DFT results

Q: What does PBEsol ΔSCF, scaled to measurement give for Sr2LaAlO5 (No. 69)?
A: The est. first 4f-to-5d transition energy of Ce(III) in absorption is 2.65 eV.